Benchmark for C18H14F4N2O2 (P-1)

### Volume
| source | value | notes |
|---|---|---|
| r2SCAN+rVV10 | 9.14 Å³/atom | calculated |
| lab | 9.65 Å³/atom | 100 K, diffraction |